- P (space group Pm-3m): r2SCAN+rVV10 atomic volume 14.4 Å^3/atom [lab value: P (Cmce): volume = 19.03 Å³/atom (293 K, diffraction)]